Computed values

r²SCAN predicts that the Hf-Ga compound Hf3Ga5 (Pmmm) has a density of 10.47 g/cm³, a mean distance to the nearest neighbour of 2.798 Å, a lattice constant a of 3.942 Å, a lattice constant b of 4.134 Å, a lattice constant c of 8.603 Å and a mean distance from the Hf site to its 12 nearest neighbours of 2.933 Å.
HSE06 predicts that manganese iron cobalt silicide (Mn2FeCo3Si6) (C2/m) has a density of states within about 0.4 eV of the Fermi level of 0.156 states/eV per atom and a highest zone-centre vibration of the computed cell of 425.3 cm⁻¹.
r²SCAN gives calcium vanadium zinc fluoride (CaVZnF6) (P312) (biaxially strained by +2.4% in the (0001) plane) a largest spin moment on one atom of 2.435 μB, an energy relative to the unstrained cell of 4.416 meV/atom and a mean in-plane stress, positive in tension of 2.266 GPa.
MACE-MPA-0 (machine-learned potential) gives RbAlBr3Cl3 (P1) a shear modulus (Hill average) of 2.90 GPa, a Young's modulus (Hill average) of 7.62 GPa, a highest zone-centre vibration of the computed cell of 468.8 cm⁻¹, a Poisson's ratio (Hill average) of 0.314, a longitudinal speed of sound in a polycrystal of 2.115 km/s and a transverse speed of sound in a polycrystal of 1.102 km/s.
r²SCAN predicts that NNiSiY (P4/nmm) has a bulk modulus of 163 GPa.
PBE0 gives magnesium mercury zinc telluride (Mg2HgZnTe4) (Pmm2) (biaxially strained by -0.8% in the (100) plane) a calculated smallest direct gap of 2.460 eV.
GW (G₀W₀@PBE) predicts that AlAs2B2P (Imm2) (-1% uniaxial deformation along [010]) has a calculated band gap of 1.22 eV.
r²SCAN predicts that Cd5HgS4Se2 (P3m1) has a density of 5.450 g/cm³, a mean distance to the nearest neighbour of 2.574 Å, a lattice constant a of 4.227 Å, a lattice constant c of 20.65 Å and a mean distance from the Hg site to its 4 nearest neighbours of 2.576 Å.
r²SCAN predicts that niobium oxide (NbO) (Pm-3m) (at 5 GPa) has an electron-phonon coupling constant λ of 0.504 and an electrons' mean free path at 300 K of 8.688 nm.
LDA gives Al2BIn3Sb6 (Pmm2) (remark: doubtful: it includes the strain energy of another functional's geometry) an energy of formation of 0.04 eV per atom.
PBEsol predicts that NiAuSn4 (P4/mmm) has an energy of formation of -0.17 eV per atom.
PBEsol+DMFT gives calcium manganese chromium selenide (CaMnCr4Se8) (F-43m) a largest lasting moment of a d shell in the paramagnet of 4.782 μB and a largest instantaneous moment of a d shell of 4.806 μB.
SevenNet-0 (machine-learned potential) gives the Ca-La-Rh compound CaLaRh2 (Fm-3m) a bulk modulus of 70 GPa.
PBEsol gives the Mg-Sc-Cu compound MgSc3Cu2 (P4/mmm) a lowest optical phonon at the zone centre (negative if imaginary) of 90.54 cm⁻¹, a resistivity from phonons at 300 K (in the basal plane) of 30.40 μΩ cm, a resistivity from phonons at 300 K (along c) of 44.90 μΩ cm, an electron-phonon coupling constant λ of 0.405 and an electrons' mean free path at 300 K of 4.709 nm.
HSE06 gives platinum germanide (PtGe) (P213) an energy of formation of -0.38 eV per atom. In experiments on PtGe (Pnma), the formation enthalpy is -91 kJ/mol (by direct synthesis calorimetry).
r²SCAN gives Y2PtTe (R-3m) a volume of 27.1 Å³ per atom.